Compound	Space group	Theory	Shear modulus [GPa]	Young's modulus [GPa]	Poisson ratio	Density [g/cm³]	Hydrostatic bulk modulus [GPa]	Universal anisotropy index	measured
monoclinic NH$_{4}$AlBP$_{2}$O$_{8}$(OH)	P2$_{1}$/c	r2SCAN meta-GGA	37.8	92.1	0.22	2.46	44.7	2.1	-
V6WGe	Pm-3	r2SCAN meta-GGA	85.0	224	0.32	8.51	204	0.00	-
tetragonal Co$_{4}$CuGa$_{5}$	P4/mmm	r2SCAN meta-GGA	74.9	196	0.31	9.00	169	0.87	-
rhombohedral Ba$_{2}$SrU$_{3}$N$_{8}$	R3m	r2SCAN meta-GGA	32.3	85.6	0.33	7.36	73.0	2.5	-
orthorhombic ScFe$_{6}$Al$_{6}$	Immm	r2SCAN meta-GGA	89.0	217	0.22	5.04	128	0.88	-
tetragonal MgPt$_{7}$Ge$_{2}$	I4/mmm	r2SCAN meta-GGA	59.8	163	0.36	15.9	201	0.51	-
tetragonal W$_{2}$CrIr$_{9}$	P4/mmm	r2SCAN meta-GGA	226	555	0.23	20.8	342	0.20	-
cubic VRhSn	F$\bar{4}$3m	r2SCAN meta-GGA	51.0	138	0.36	8.32	162	0.00	-
cubic Co$_{3}$Ni	Pm$\bar{3}$m	r2SCAN meta-GGA	86.1	228	0.32	9.14	213	4.5	-
orthorhombic EuAuGe	Imm2	r2SCAN meta-GGA	39.4	99.9	0.27	10.5	70.1	0.35	-
orthorhombic Cs$_{2}$LiLuSb$_{2}$	Ibam	r2SCAN+rVV10	9.6	25.0	0.30	5.05	20.5	1.4	-
hexagonal Y$_{3}$NiZn$_{3}$Ge$_{2}$	P$\bar{6}$2m	r2SCAN meta-GGA	54.1	135	0.25	6.51	87.1	1.0	-
orthorhombic Pd$_{2}$Sb	Cmc2$_{1}$	r2SCAN meta-GGA	41.8	114	0.36	10.5	132	0.71	density = 10.694 g/cm³ (naldrettite, calculated from X-ray cell)
tetragonal Ni$_{9}$Al$_{2}$As	P4/mmm	r2SCAN meta-GGA	102	262	0.29	8.26	203	0.41	-
rhombohedral La$_{8}$As$_{3}$PSe$_{4}$	R$\bar{3}$m	r2SCAN+rVV10	42.1	106	0.26	6.12	74.2	1.4	-
tetragonal Cu$_{2}$MnSiTe$_{4}$	I$\bar{4}$2m	r2SCAN+rVV10	22.4	59.3	0.33	5.57	56.5	0.76	-
tetragonal NbZn$_{2}$Al	P4/mmm	r2SCAN meta-GGA	92.8	227	0.22	6.93	137	0.05	-
trigonal La$_{3}$ScAl$_{2}$O$_{9}$	P$\bar{3}$m1	r2SCAN meta-GGA	119	296	0.25	6.30	194	0.01	-
monoclinic SmPO$_{4}$	-	r2SCAN meta-GGA	65.4	168	0.29	5.72	130	0.41	shear modulus = 62 GPa (polycrystal), Young's modulus = 160 GPa (polycrystal), bulk modulus = 127 GPa (polycrystal)
monoclinic Li$_{4}$PtGaO$_{6}$	C2	r2SCAN meta-GGA	66.0	166	0.26	6.04	112	0.59	-
NiAs-type NbS	P6$_{3}$/mmc	r2SCAN meta-GGA	103	261	0.27	6.65	185	1.2	-
trigonal MgSnTeO$_{6}$	P321	r2SCAN meta-GGA	77.5	198	0.28	5.87	146	0.19	-
trigonal MnPd$_{2}$O$_{6}$	P$\bar{3}$1m	r2SCAN+rVV10	51.2	127	0.24	6.13	45.7	9.3	-
tetragonal Hf$_{2}$NbGa$_{2}$	P4/mbm	r2SCAN meta-GGA	90.4	222	0.23	10.7	135	0.36	-
hexagonal Ca$_{4}$CuP$_{3}$	P6$_{3}$/mmc	r2SCAN meta-GGA	29.7	74.9	0.26	2.81	50.7	0.30	-
trigonal Ba$_{3}$Sc$_{2}$MoO$_{9}$	P$\bar{3}$m1	r2SCAN meta-GGA	88.8	220	0.24	5.88	141	0.01	-
orthorhombic K$_{3}$In$_{2}$P$_{3}$	Cmcm	r2SCAN+rVV10	11.3	29.7	0.32	3.12	27.1	0.47	-
triclinic Zr(NH$_{3}$)F$_{4}$	P$\bar{1}$	r2SCAN+rVV10	23.8	59.9	0.26	3.55	40.5	0.95	-
tetragonal YNb$_{2}$Si$_{2}$	I4/mmm	r2SCAN meta-GGA	50.8	136	0.34	5.83	137	11	-
tetragonal V$_{4}$Mo$_{3}$Sn	P4/mmm	r2SCAN meta-GGA	83.9	222	0.33	8.46	212	0.10	-
tetragonal Ba$_{2}$CuO$_{2}$F$_{2}$	I4/mmm	r2SCAN meta-GGA	39.8	104	0.30	6.06	87.4	0.69	-
tetragonal Rb$_{2}$PtH$_{4}$	P4$_{2}$/mnm	r2SCAN meta-GGA	7.0	18.4	0.31	4.24	15.6	0.09	-